According to HSE06+D3(BJ), cesium hexafluorosilicate [Fm-3m, cubic] has a calculated widest gap near the Fermi level of 9.331 eV and a calculated gap between filled and empty levels of 9.331 eV.
According to PBE+D3(BJ), a neutral In vacancy in InGaSe2 [P-6m2] (32-atom cell) (remark: doubtful: the moment doesn't fit the electron count, so bands are partly filled on this k-mesh) has a calculated widest gap near the Fermi level of 0.276 eV and a calculated gap between filled and empty levels of 0.000 eV.
At the revPBE level, SiGe₅N₈ [Pm, monoclinic] shows a calculated widest gap near the Fermi level of 2.693 eV and a calculated gap between filled and empty levels of 2.693 eV.
According to DFT (PBE), substitutional chlorine on the sulfur site (ClS) (site 1 of 3) in Hf₂ZrS₆ [P-3m1, trigonal] (site fraction 1/24) has a calculated widest gap near the Fermi level of 0.849 eV and a calculated gap between filled and empty levels of 0.000 eV.
According to PBE0@PBE, substitutional lead on the germanium site (PbGe) (next to 4 Si) in SiGe [P-3m1, trigonal] (site fraction 1/16) has a calculated widest gap near the Fermi level of 1.539 eV and a calculated gap between filled and empty levels of 1.539 eV. Experimentally, Si0.5Ge0.5 (alloy, amorphous) has an optical gap of 1.45 eV (film, hydrogenated a-Si,Ge:H, about 50 at.% Ge, glow discharge, Tauc plot).
According to RPBE, a neutral missing tin atom (VSn) in SnGeO₄ [Cmmm, orthorhombic] (24 atoms per supercell) (remark: doubtful: the moment doesn't fit the electron count, so bands are partly filled on this k-mesh) has a calculated widest gap near the Fermi level of 1.096 eV and a calculated gap between filled and empty levels of 0.000 eV.
According to rVV10, substitutional magnesium on the antimony site (MgSb) in AsSbSe₃ [Pnma, orthorhombic] (site fraction 1/8) has a calculated widest gap near the Fermi level of 0.256 eV and a calculated gap between filled and empty levels of 0.000 eV.
According to HSE06 hybrid DFT, a neutral missing rubidium atom (VRb) in RbAuSe [Cmcm, orthorhombic] (biaxial ε_∥ = +1.5% on (001), 24 atoms/cell) has a calculated widest gap near the Fermi level of 2.639 eV and a calculated gap between filled and empty levels of 0.000 eV.
At the HSE06@PBE level, a neutral Se vacancy in Ag2AlGaSe4 [I-4] (40-atom cell) shows a calculated widest gap near the Fermi level of 1.998 eV and a calculated gap between filled and empty levels of 1.998 eV.
At the DFT-LDA level, In₂Al₃P₅ [Cm, monoclinic] shows a calculated widest gap near the Fermi level of 1.444 eV and a calculated gap between filled and empty levels of 1.444 eV.
At the SCAN level, Mg₂CdZnS₂O₂ [Pm, monoclinic] shows a calculated widest gap near the Fermi level of 1.816 eV and a calculated gap between filled and empty levels of 1.816 eV.
At the HSE06@PBE level, neutral antisite sulfur on the selenium sublattice (SSe) (site 3 of 3) in Cd₂Zn₂SSe₃ [Pm, monoclinic] (32 atoms per supercell) shows a calculated widest gap near the Fermi level of 1.777 eV and a calculated gap between filled and empty levels of 1.777 eV.
At the DFT (PBEsol) level, Sc3In2N5 [R-3m] shows a calculated widest gap near the Fermi level of 1.141 eV and a calculated gap between filled and empty levels of 1.141 eV.
At the DFT (PBEsol) level, a neutral interstitial hydrogen atom (Hᵢ) in Al₆As₄SbP [C222, orthorhombic] (24 atoms per supercell) shows a calculated widest gap near the Fermi level of 1.283 eV and a calculated gap between filled and empty levels of 0.000 eV.
According to DFT (PBE), a neutral missing silicon atom (VSi) in α-cristobalite silica [P4₁2₁2, tetragonal] (24 atoms per supercell) has a calculated widest gap near the Fermi level of 3.869 eV and a calculated gap between filled and empty levels of 0.746 eV. Measurements on undoped SiO2 (phase not stated) find a band gap of 8.8 eV (approximate value).
At the rSCAN level, the neutral phosphorus self-interstitial (Pᵢ) in gallium phosphide [I-4m2, tetragonal] (biaxial ε_∥ = +1.2% on (001), 32 atoms/cell) shows a calculated widest gap near the Fermi level of 1.111 eV and a calculated gap between filled and empty levels of 0.000 eV. Measurements on undoped GaP (phase not stated) find a band gap of 2.25 eV (298 K, from conductivity slope or optical absorption edge, not stated which).
At the DFT (PBEsol) level, anti-Ruddlesden–Popper Ca₄As₂O [I4/mmm, tetragonal] shows a calculated widest gap near the Fermi level of 1.092 eV and a calculated gap between filled and empty levels of 1.092 eV.
At the PBE0 level, substitutional silicon on the bismuth site (SiBi) in bismuth tetratitanate [C2/m, monoclinic] (site fraction 1/4) (remark: doubtful) shows a calculated widest gap near the Fermi level of 2.793 eV. As measured, undoped Bi2Ti4O11 (monoclinic, C2/c) has an optical gap of 3.24 eV (powder, UV-Vis diffuse reflectance).
According to DFT (PBE), Zr substituting for Lu (site 1 of 3) in YLuO3 [P3m1] (11.1% Zr) has a calculated widest gap near the Fermi level of 3.709 eV and a calculated gap between filled and empty levels of 0.000 eV.
At the r2SCAN meta-GGA level, Ba₂ZrSnO₆ [P4/mmm, tetragonal] shows a calculated widest gap near the Fermi level of 3.966 eV and a calculated gap between filled and empty levels of 3.966 eV. As measured, BaZr0.5Sn0.5O3 (alloy, Pm-3m) has a band gap of 4.2 eV (UV-vis diffuse reflectance at room temperature).
At the optB88-vdW level, Cu₄Cl₃Br [P3m1, trigonal] shows a calculated widest gap near the Fermi level of 1.067 eV and a calculated gap between filled and empty levels of 1.067 eV.
According to DFT-LDA, Pb₅S₃Se₂ [R-3m, rhombohedral] has a calculated widest gap near the Fermi level of 0.215 eV and a calculated gap between filled and empty levels of 0.215 eV.
According to PBE0@PBE, a neutral missing calcium atom (VCa) in CaMgH₄ [P2₁/m, monoclinic] (24 atoms per supercell) has a calculated widest gap near the Fermi level of 4.024 eV and a calculated gap between filled and empty levels of 4.024 eV.
At the PBE0 level, Zn₃SSeTe [P3m1, trigonal] shows a calculated widest gap near the Fermi level of 1.973 eV and a calculated gap between filled and empty levels of 1.973 eV.